When Ag2PbGeS4 (No. 40) is calculated with DFT (r2SCAN) (remark: without LO-TO splitting), the highest zone-center phonon is 385 cm-1. When CaLaNiFeO6 (No. 7) is calculated with r2SCAN+U (remark: without LO-TO splitting), the highest zone-center phonon is 577 cm-1. When tantalum(IV) sulfide (No. 166) is calculated with r2SCAN+rVV10 (remark: has imaginary modes; without LO-TO splitting), the highest zone-center phonon is 380 cm-1. In the lab, TaS2 (2H, P63/mmc) shows a highest zone-centre phonon of 400 cm⁻¹ (Raman spectroscopy). We ran DFT (r2SCAN) on HfFe6Ge6 (No. 191) (remark: without LO-TO splitting) and found that its highest zone-center phonon is 329 cm-1.